MnSn2 in I4/mcm
functional: RPBE
remark: in its own antiferromagnetic order
magnetic moment: 0.00 μB/atom

ErPt2 in Fd-3m, cubic
functional: BLYP
V/N: 19.7 Å³ per atom
measured: volume 18.11 Å³/atom (diffraction)

Ba2B10O17 in P-1, triclinic
functional: B3LYP
remark: it relaxed far from the starting structure
a-axis length: 6.798 angstrom
b-axis length: 10.176 angstrom
c: 10.296 angstrom
unit cell angle ∠(b, c): 75.04 degrees
angle β between lattice vectors a and c: 82.41 degrees
lattice angle γ: 71.97 degrees

YAG (yttrium aluminum garnet)
functional: vdW-DF2
isotropic modulus of rigidity: 102 GPa
Young's modulus of a randomly oriented polycrystal: 253 GPa
ν (polycrystalline): 0.239
C11: 292 GPa
C12: 96.3 GPa
C13: 96.3 GPa
measured: shear modulus 115.7 GPa (ceramic), Young's modulus 283.6 GPa (ceramic), Poisson's ratio 0.25 (single crystal), C11 333 GPa (cubic), C12 110.7 GPa (ultrasonic velocities)

ErSi2 in P6/mmm
functional: PBE
V/N: 18.7 Å³ per atom

Sn2Ta2O7 in Fd-3m, cubic, r2SCAN-optimized structure
functional: HSE06 with spin-orbit coupling
calculated energy band gap: 2.26 eV

Pb7O4(BO3)Br3 in C2/c, monoclinic
functional: LAK
a-axis length: 16.868 angstrom
b-axis length: 9.067 angstrom
c: 21.951 angstrom
angle β between lattice vectors a and c: 98.26 degrees

CaTa4O11 in P6322, hexagonal
functional: MS2
formation energy per atom: -2.99 eV per atom

beta-HfB2O5
functional: revTPSS
a-axis length: 4.388 angstrom
b-axis length: 6.923 angstrom
c: 8.993 angstrom
angle β between lattice vectors a and c: 90.74 degrees
measured: a = 4.384, b = 6.905, c = 8.973 Å (X-ray diffraction, on the paper's own axes)

cubic FeV2O4
functional: revTPSS
V/N: 10.6 Å³ per atom
measured: volume 10.79 Å³/atom (diffraction)

L21 Cu2MnAl
functional: rev-vdW-DF2
spin moment at the Mn site: 3.31 μB
measured: ordered moment 4 μB (Heusler, for Mn)

CdCl2-type nickel diiodide
functional: HSEsol
remark: in its own antiferromagnetic order
magnetic moment: 0.00 μB/atom